Computed values

crystal & space group & system & method & remark & result & expt. \\
\hline
TlAgAlOF5 & Imma & - & r2SCAN+rVV10 & - & volumetric mass density 5.62 g/cm3; energy relative to competing phases 58 meV per atom; cohesive energy E$_{c}$ 4.27 eV atom⁻¹ & - \\
La2NiP2 & P63/mmc & - & r2SCAN & - & G-modulus 48 GPa; Young's modulus of elasticity 123 GPa & - \\
cubic BeWO$_{4}$ (beryllium tungstate) & F$\bar{4}$3m & - & r2SCAN & - & volumetric mass density 3.58 g/cm3; energy relative to competing phases 45 meV per atom; cohesive energy E$_{c}$ 6.34 eV atom⁻¹ & - \\
cubic LiGa$_{2}$Al$_{3}$O$_{8}$ & P4$_{3}$32 & - & HSE06 & - & calculated smallest direct band-gap energy E$_{g}$,dir 5.95 eV; calculated band gap with SOC 5.92 eV & - \\
triclinic ZnIn$_{3}$AsS$_{4}$ & P1 & - & r2SCAN+rVV10 & - & volume 25.0 Å^3/atom & - \\
triclinic ordered Ba$_{2.5}$Ca$_{0.5}$GaN$_{3}$ & P1 & - & r2SCAN & - & formation energy from the elements -0.70 eV atom⁻¹ & - \\
rhombohedral Na$_{3}$AlNb$_{2}$O$_{6}$ & R$\bar{3}$m & - & r2SCAN & - & volume 10.4 Å^3/atom & - \\
rhombohedral ordered Ga$_{0.5}$Al$_{0.5}$F$_{3}$ & R32 & (10$\bar{1}$0) surface plane & r2SCAN & - & ionization energy 10.13 eV & - \\
monoclinic WO2 & P21/c & - & r2SCAN+U & - & volume 11.4 Å^3/atom & volume = 11.09 Å³/atom (diffraction) \\
orthorhombic ordered Mg$_{0.5}$Zn$_{0.5}$B$_{12}$C$_{2}$ & Imm2 & (101) surface plane & r2SCAN & may be polar & γ$_{surf}$ 2.28 J/m^2 & - \\
monoclinic KCaCdAlS$_{4}$ & Pc & - & r2SCAN & - & magnetization M 0.00 μB per atom & - \\
orthorhombic ordered Cd$_{0.5}$Zn$_{0.5}$As$_{2}$ & F222 & (311) surface plane & r2SCAN+rVV10 & - & γ$_{surf}$ 0.67 J/m^2 & - \\
orthorhombic Ni$_{2}$RhIr$_{2}$ & Cmcm & (010) surface plane & r2SCAN & - & work function 5.13 eV & - \\
monoclinic K$_{6}$AlO$_{3}$ & C2/m & - & r2SCAN & - & formation energy from the elements -1.45 eV atom⁻¹ & - \\
tetragonal SiCO$_{4}$ & I$\bar{4}$ & - & the Bethe-Salpeter equation for an X-ray absorption spectrum (on r2SCAN's bands) & - & BSE absorption cross-section at the first C K-edge peak 26.5 Mb & - \\
rhombohedral Al$_{2}$(CN$_{2}$)$_{3}$ & R$\bar{3}$c & - & r2SCAN & - & r2SCAN Boltzmann-transport lattice thermal conductivity κ$_{l}$ along the best-conducting direction at room temperature 19.02 W/m-K & - \\
monoclinic Cd$_{2}$B$_{9}$N$_{9}$ & P2/m & wavelength: 633, thickness: 10 & r2SCAN, for the best-conducting or the mean polarisation & - & lowest plasmon excitation energy (polarization-averaged or polarized along the best-conducting direction) 2.66 eV & - \\
orthorhombic MgMnB$_{24}$C$_{4}$ & Imm2 & temperature: 300 & Boltzmann equation in r2SCAN & - & average phonon linewidth-to-frequency ratio at room temperature from the Boltzmann transport equation with r2SCAN 0.37 %; coherence fraction κ$_{C}$/(κ$_{P}$ + κ$_{C}$) at room temperature from r2SCAN BTE calculations 2.28 % & - \\
monoclinic Zn$_{3}$Te$_{2}$Se & Cc & - & r2SCAN+rVV10 & - & formation energy from the elements -0.62 eV atom⁻¹ & - \\
Zn3InO4 & I-42m & spin-orbit: if heavy & linear response in r2SCAN & - & electron-phonon coupling strength 0.47 & - \\
trigonal Hf$_{6}$ON$_{2}$ & P$\bar{3}$1m & - & r2SCAN & - & magnetization M 0.00 μB per atom & - \\
MgZn3 & Pm-3m & - & r2SCAN & - & volumetric mass density 5.84 g/cm3; energy relative to competing phases 96 meV per atom; cohesive energy E$_{c}$ 1.56 eV atom⁻¹; density of states at the Fermi level 0.29 per eV per atom & - \\
monoclinic CoGaB$_{2}$O$_{6}$ & C2/c & - & r2SCAN+U & - & G-modulus 175 GPa; Young's modulus of elasticity 432 GPa & - \\
CsGaSb3As & Pnma & temperature: 300 & r2SCAN+rVV10 & - & r2SCAN Boltzmann-transport lattice thermal conductivity κ$_{l}$ along the best-conducting direction at room temperature 3.76 W/m-K; r2SCAN-BTE orientationally averaged lattice thermal conductivity at room temperature in the isotopically pure limit 1.87 W/m-K; four-phonon contribution to the total scattering rate of heat-carrying phonons at room temperature (BTE, r2SCAN) 12.9 %; mean free path above which phonons carry half of the heat at room temperature (Boltzmann transport, r²SCAN) 17.4 nm; lattice thermal conductivity along the a axis at room temperature from the Boltzmann transport equation with r2SCAN 0.89 W/m-K; b-axis lattice thermal conductivity at room temperature from the Boltzmann transport equation with r2SCAN 3.76 W/m-K & - \\
triclinic Sc$_{4}$Ti$_{3}$O$_{12}$ & P$\bar{1}$ & - & r2SCAN & - & r2SCAN Boltzmann-transport lattice thermal conductivity κ$_{l}$ along the best-conducting direction at room temperature 3.84 W/m-K & - \\
tetragonal SrCeV$_{2}$O$_{8}$ & I$\bar{4}$ & no spin & r2SCAN+U & - & volume 12.8 Å^3/atom & - \\
tetragonal MgAl$_{6}$SnSb$_{8}$ & P$\bar{4}$2m & - & a learned potential, Reuss's bound at 300 K, on a structure that the potential relaxed and DFT didn't & - & Reuss bulk modulus at room temperature from a machine-learning interatomic potential 53.6 GPa & - \\
hexagonal Ca$_{4}$(O$_{2}$)F$_{6}$ & P6$_{3}$/mmc & - & r2SCAN+rVV10 & - & volumetric mass density 3.17 g/cm3; energy relative to competing phases 43 meV per atom; cohesive energy E$_{c}$ 5.39 eV atom⁻¹ & - \\
cubic Cu$_{4}$TiSe$_{4}$ & P$\bar{4}$3m & - & HSE06 & - & formation energy from the elements -0.65 eV atom⁻¹ & - \\
orthorhombic Al$_{2}$CN & Pmc2$_{1}$ & no spin & r2SCAN & - & calculated E$_{gap}$ 0.00 eV & - \\
cubic Sr$_{2}$TiGeO$_{6}$ & Fm$\bar{3}$m & temperature: 300, grain: 20 & Boltzmann equation in PET-MAD, on a structure that the potential relaxed and DFT didn't & - & average lattice thermal conductivity at room temperature for a grain size of 20 nm (BTE, machine-learning potential) 5.93 W/m-K & - \\
CuSn & P63/mmc & - & a learned potential, quasi-harmonic to first order, on a structure that the potential relaxed and DFT didn't & - & mean linear thermal expansivity at room temperature calculated with a machine-learned force field (MLFF) 16.2 ppm/K; mean α$_{L}$ (ML potential, 300–1000 K) 16.6 ppm/K; thermodynamic Grüneisen parameter at room temperature computed with a machine-learned interatomic potential 1.96; thermal pressure coefficient at room temperature from a machine-learning potential 4.24 MPa/K; linear thermal expansion coefficient along the a axis at room temperature from a machine-learning potential 16.8 ppm/K; MLIP-predicted axial thermal expansion coefficient α$_{b}$ at room temperature 16.8 ppm/K & - \\